{"formula": "tetragonal YReSi", "sg": "P4/nmm", "xc": "DFT (PBEsol)", "crystal density [g cm⁻³]": 9.053, "average nearest-neighbor distance [Å]": 2.653, "lattice constant a [Å]": 3.908, "c [Å]": 7.283, "Re-site bond length averaged over the 4 nearest neighbours [Å]": 2.523}
{"formula": "orthorhombic Cd3SeTe2", "sg": "Imm2", "case": "+0.75% biaxial strain in the (010) plane", "xc": "WC", "computed band gap [eV]": 0.55}
{"formula": "trigonal Mg3Cd3S5Se", "sg": "P3m1", "xc": "PET-OMAD-S (machine-learned potential)", "formation energy [eV/atom]": -0.98}
{"formula": "cubic lanthanum cobaltite", "sg": "Pm-3m", "xc": "DFT (PBE)", "remark": "doubtful", "net magnetic moment μ [μ_B/atom]": 0.29, "observed": "LaCoO3 (perovskite, pseudocubic): saturation moment per atom = 0.7 μB (10 K, per Co, at 25 kOe in plane; epitaxial film, tensile-strained on SrTiO3/Si(100), SQUID magnetometry)"}
{"formula": "rhombohedral cadmium chloride", "sg": "R-3m", "case": "+1.5% biaxial strain in the (0001) plane", "xc": "GW (G0W0 from PBE)", "computed smallest valence-to-conduction band gap at the same k-point [eV]": 5.411, "observed": "unstrained CdCl2 (R-3m): band gap = 6.4 eV (single crystal, near-normal-incidence reflectance)"}
{"formula": "orthorhombic HfZr2TiO8", "sg": "C222", "xc": "DFT (PBEsol)", "volume [Å3/atom]": 13.4}
{"formula": "Mn6PtNi5", "sg": "P2/m", "case": "-3.6% biaxial strain in the (010) plane, other dimensions held", "xc": "DFT (PBE)", "net magnetic moment μ [μ_B/atom]": 2.14}
{"formula": "tetragonal ordered MnSe0.25Te0.75", "sg": "P4mm", "case": "+1% biaxial strain in the (001) plane", "xc": "DFT (LDA)", "net magnetic moment μ [μ_B/atom]": 0.00}
{"formula": "rhombohedral Li2TaNbO6", "sg": "R3", "xc": "PW91", "remark": "doubtful: it includes the strain energy of another functional's geometry", "formation energy [eV/atom]": -2.70}
{"formula": "tetragonal RbTlF4", "sg": "P4/mbm", "xc": "DFT (PBE)", "computed band gap [eV]": 2.21}
{"formula": "wurtzite-derived zinc silicon nitride", "case": "at 15 GPa", "xc": "HSE06@PBE", "computed band gap [eV]": 5.45}
{"formula": "orthorhombic Fe4O3F5", "sg": "Amm2", "xc": "DFT (PBE)", "lattice constant a [Å]": 6.050, "lattice parameter b [Å]": 7.090, "c [Å]": 6.386, "crystal density [g cm⁻³]": 4.441, "average nearest-neighbor distance [Å]": 1.954, "smallest first-neighbour distance of fluorine [Å]": 2.023}
{"formula": "orthorhombic Co3Ni3Cu2", "sg": "Pmm2", "case": "+2% biaxial strain in the (100) plane", "xc": "WC", "net magnetic moment μ [μ_B/atom]": 0.83}
{"formula": "rutile GeO2", "sg": "P42/mnm", "case": "+2% biaxial strain in the (001) plane", "xc": "DFT (PBEsol)", "strain energy [meV/atom]": 7.924, "average of the two in-plane principal stresses (tension taken as positive) [GPa]": 6.712}
{"formula": "trigonal SnHf3O8", "sg": "P3m1", "xc": "DFT (PBE)", "remark": "doubtful", "harmonic mean of the directional hole effective masses [m0]": 1.789}
{"formula": "monoclinic AuCuIn2O4", "sg": "C2/m", "xc": "DFT (PBEsol)", "formation energy [eV/atom]": -1.11}
{"formula": "Cd4Te3Se", "sg": "Pm-3m", "xc": "SevenNet-0 (machine-learned potential)", "polycrystalline P-wave velocity [km s⁻¹]": 3.260, "isotropic aggregate V_S [km s⁻¹]": 1.569, "elastic-constant Debye temperature T_D [K]": 173.4}
{"formula": "periclase (magnesium oxide)", "xc": "AM05", "formation energy [eV/atom]": -2.75, "observed": "formation enthalpy = -143.9 kcal/mol (rock salt)"}
{"formula": "δ-titanium nitride", "case": "-1.5% biaxial strain in the (110) plane", "xc": "MEAM (force field)", "remark": "without LO-TO splitting", "maximum zone-center phonon frequency (no LO-TO splitting) [cm^-1]": 592}
{"formula": "rhombohedral ordered Ge0.9Si0.1", "sg": "R3m", "xc": "DFT (PBEsol)", "volume [Å3/atom]": 22.5}
{"formula": "trigonal Mo4Cr2CN", "sg": "P-3m1", "case": "on the lattice of Ti4Cr2CN", "xc": "PW91", "remark": "doubtful", "N(E) within ~0.2 eV of E_F [states/eV per atom]": 0.918}
{"formula": "orthorhombic HfSnO4", "sg": "Cmmm", "case": "-0.75% biaxial strain in the (001) plane", "xc": "DFT (PBEsol)", "volume [Å3/atom]": 12.2}
{"formula": "tetragonal RbZrFeAs2", "sg": "I-4m2", "case": "spins alternating (101) planes", "xc": "DFT (LDA)", "remark": "doubtful: it includes the strain energy of another functional's geometry", "ΔE relative to the FM-initialized calculation [meV per Fe atom]": 7.97}
{"formula": "monoclinic lutetium niobate", "sg": "P21", "xc": "LDA (VWN)", "electron effective mass [m0]": 2.05}